Q: What does r2SCAN give for Ba4PbTe5 [I4/mmm]?
A: The average volume per atom is 42.3 A^3/atom.

Q: What does PET-OMat-S (machine-learned potential) give for Ta$_2$RhCo [#123]?
A: The average volume per atom is 15.1 A^3/atom.

Q: What does SCAN give for Hf$_3$ZrC$_4$ [#123]?
A: The average volume per atom is 12.5 A^3/atom.

Task: estimate the PET-OMAD-S (machine-learned potential) result for GaAlAsSb [#25].
Answer: average volume per atom 25.7 A^3/atom

Q: What does HSE06 give for NiFe5 [P2/m]?
A: The average volume per atom is 12.4 A^3/atom.

Q: What does PBEsol give for BSi$_2$As [#122] (+0.5% biaxial strain in the (100) plane)?
A: The average volume per atom is 16.2 A^3/atom.

Q: What does PET-OMat-S (machine-learned potential) give for MnFe$_3$Ag$_2$Al$_6$ [#107]?
A: The average volume per atom is 13.6 A^3/atom.

Q: What does PET-OMat-S (machine-learned potential) give for LaPtZn [#187]?
A: The average volume per atom is 22.7 A^3/atom.

Q: What does PBEsol give for cubic perovskite BaMoO$_3$ [#221] (+2.4% biaxial strain in the (001) plane)?
A: The average volume per atom is 13.3 A^3/atom.

Measurements on InGaO3 (P63/mmc) at ambient pressure find a volume of 11.42 Å³/atom (diffraction).
Task: estimate the PBEsol result for InGaO$_3$ II (at 3 GPa).
Answer: average volume per atom 11.4 A^3/atom

Q: What does r2SCAN give for LaAgMgIn$_4$ [#123]?
A: The average volume per atom is 25.4 A^3/atom.

Task: estimate the SevenNet-0 (machine-learned potential) result for Ga$_2$Ge$_2$O$_7$ [#12].
Answer: average volume per atom 11.7 A^3/atom

Q: What does PET-OMAD-S (machine-learned potential) give for Ta$_3$Ir [#223]?
A: The average volume per atom is 16.7 A^3/atom.

Q: What does r2SCAN give for MgCdZn$_2$Te$_4$ [#160]?
A: The average volume per atom is 31.5 A^3/atom.

Measurements on unstrained Pb2O3 (P21/c) find a volume of 15.28 Å³/atom (diffraction).
Q: What does PBEsol give for Pb$_2$O$_3$ [#14] (+1% uniaxial strain along [100])?
A: The average volume per atom is 15.5 A^3/atom.

Task: estimate the PBEsol result for Cs$_4$Cu$_4$Te$_3$Se [#8] (-3% uniaxial strain along [100]).
Answer: average volume per atom 38.7 A^3/atom

Q: What does r2SCAN give for AgPSe [#62]?
A: The average volume per atom is 22.8 A^3/atom.

Task: estimate the r²SCAN-L result for BaMgBiH [#156].
Answer: average volume per atom 26.6 A^3/atom

Q: What does SevenNet-l3i5 (machine-learned potential) give for Rh$_3$Hg$_2$Sb [#164]?
A: The average volume per atom is 17.4 A^3/atom.

Task: estimate the LDA result for La$_3$CuAl$_3$Si$_2$ [#189].
Answer: average volume per atom 20.8 A^3/atom

Task: estimate the r²SCAN-L result for Nb$_2$PtAl$_3$ [#156].
Answer: average volume per atom 16.5 A^3/atom

Task: estimate the r2SCAN result for Sr$_3$AlIn$_2$ [#123].
Answer: average volume per atom 32.5 A^3/atom

Task: estimate the r2SCAN result for ZrSc7Bi4 [I-42m].
Answer: average volume per atom 24.5 A^3/atom

Task: estimate the HSE06 result for MgPb$_2$SnTe$_4$ [#10].
Answer: average volume per atom 31.8 A^3/atom